Calculated properties

compound; symmetry; system; theory; remark; result; experiment
PbCdSSe; R3m; +3% isotropic strain within the (0001) plane; r2SCAN+rVV10; -; average volume per atom 25 A^3/atom; -
FeGa₂Te₄; P4̄2m; +3% isotropic strain within the (001) plane; SevenNet-0 (machine-learned potential); not the ground state; average volume per atom 32 A^3/atom; -
InGaAl3P5; Imm2; -2.4% biaxial strain in the (010) plane; PBEsol; -; electron effective mass m* 0.37 mₑ; -
LiBaF₃; Pm3̄m; -; r2SCAN; without LO-TO splitting; top zone-centre optical mode 380 cm-1; -
Hf3TiCN3; P4mm; -2% biaxial strain in the (110) plane; PBE; -; "density of states N(E) averaged over approximately E_F ± 0.2 eV 0.311 states/eV per atom; strain-induced change in total energy 18.93 meV atom⁻¹; mean in-plane stress (negative in compression) -13.75 GPa"; -
Ba₂TiPbO₆; P4/mmm; -; RPBE; -; computed E_gap 0.0 eV; -
SnSi3O8; C2; -; LDA; doubtful: it includes the strain energy of another functional's geometry; E_form -2.7 eV atom⁻¹; -
AgCrS₂; R3m; AFM, alternating (101̄1) planes; PBEsol; -; average volume per atom 17 A^3/atom; AgCrS2 (R3m): volume = 18.11 Å³/atom (diffraction)